Computed values

Measurements on PtS2 (P-3m1) find a band gap of 0.7 eV (powder, quoted from Hulliger). 1T-PtS2 was studied in LAK, where its computed energy band gap equals 0.9 eV.